Calculated properties

TaGaO$_{4}$ [Cmmm], +1% [100] uniaxial strain; rSCAN; volume 11.0 Å³/atom
ordered Mg$_{0.4}$Cd$_{0.6}$Te [R3m], (10-10) in-plane biaxial strain of -2%; DFT (PBEsol); volume 33.2 Å³/atom
Ge$_{2}$BiGaSe$_{5}$ [Cm]; DFT (PBEsol); volume 26.0 Å³/atom
InVHfC [P-3m1]; PET-OMAD-S (machine-learned potential); volume 15.1 Å³/atom
ScAgMo2O8 [I-4m2], at 7.5 GPa; DFT (PBEsol); volume 12.6 Å³/atom
Sc2Ru4BCSi2 [Amm2]; AM05; volume 13.0 Å³/atom
Be$_{2}$CdS$_{2}$Se [Imm2], +1.6% [100] uniaxial strain; DFT (PBEsol); volume 18.0 Å³/atom
BiNaS$_{2}$ [R-3m]; r2SCAN+D4; volume 30.1 Å³/atom
Zn$_{4}$MgSe$_{3}$Te$_{2}$ [R3m], (0001) in-plane biaxial strain of -1%; PET-OMat-S (machine-learned potential); volume 26.4 Å³/atom
TaWMo2Si8 [Pmmm]; DFT (r2SCAN); volume 13.6 Å³/atom
Ag$_{2}$BaSiS$_{2}$Te$_{2}$ [C2]; HISS+SOC; volume 27.8 Å³/atom
NbCaNO$_{2}$ [I4cm]; vdW-DF3-opt1; volume 12.2 Å³/atom
HgSe [P3$_{2}$21]; DFT (PBEsol); volume 25.3 Å³/atom; vs measured: HgSe (F-43m): volume 28.07 Å³/atom (diffraction)
Sr$_{4}$As$_{2}$N [I4/mmm]; r2SCAN+SOC; volume 28.2 Å³/atom
PbSnSeTe [C2]; WC; volume 30.5 Å³/atom
KCsSe [P4/nmm]; DFT (r2SCAN); volume 40.1 Å³/atom
Al$_{3}$GaInSb$_{5}$ [Imm2]; r2SCAN+SOC; volume 30.4 Å³/atom
CoAsS [Pmn2$_{1}$]; TM; volume 14.4 Å³/atom; vs measured: CoAsS (Pca21): volume 14.49 Å³/atom (diffraction)
Cd$_{2}$Sn$_{2}$SSe$_{3}$ [R3m]; MACE-MPA-0 (machine-learned potential); volume 25.0 Å³/atom
C49 TiSi$_{2}$, (100) in-plane biaxial strain of -2%; SevenNet-0 (machine-learned potential); volume 14.1 Å³/atom; vs measured: unstrained TiSi2 (Fddd): volume 14.14 Å³/atom (diffraction)
In3Al2P5 [R3m]; PET-OMat-S (machine-learned potential); volume 24.1 Å³/atom
ordered Ge$_{0.25}$Si$_{0.75}$O$_{2}$ [Cmmm]; DFT (LDA); volume 8.0 Å³/atom
PdSrO$_{3}$ [C2/m]; DFT (LDA); volume 12.8 Å³/atom
TiSrSi$_{2}$O$_{7}$ [Cmcm], -0.75% [001] uniaxial strain; rigid-ion Morse (force field); volume 12.3 Å³/atom
InCaAsO [P6$_{3}$mc]; SevenNet-0 (machine-learned potential); volume 22.2 Å³/atom
ordered Sn$_{0.125}$Ge$_{0.75}$Si$_{0.125}$ [P3m1]; DFT (PBEsol); volume 23.8 Å³/atom
monoclinic Y$_{2}$O$_{3}$ [C2/m], +0.75% [100] uniaxial strain; SevenNet-0+D3(BJ) (machine-learned potential); volume 13.9 Å³/atom; vs measured: unstrained Y2O3 (Ia-3): volume 14.89 Å³/atom (diffraction)
MnMg3Se4 [P-42m]; DFT (PBEsol); volume 25.6 Å³/atom
Cu$_{4}$AuEr [F-43m], (001) in-plane biaxial strain of +2.4%; DFT (PBEsol); volume 14.6 Å³/atom
Heusler SnPd$_{2}$Ti; DFT (LDA); volume 15.9 Å³/atom
PtNi$_{3}$Co$_{2}$Sc$_{6}$ [I4mm]; DFT (r2SCAN) (remark: doubtful); volume 16.0 Å³/atom
L12 AgPt$_{3}$ [Pm-3m], -1% [110] uniaxial strain; EAM (force field); volume 15.0 Å³/atom; vs measured: unstrained AgPt3 (Pm-3m): volume 14.83 Å³/atom (diffraction)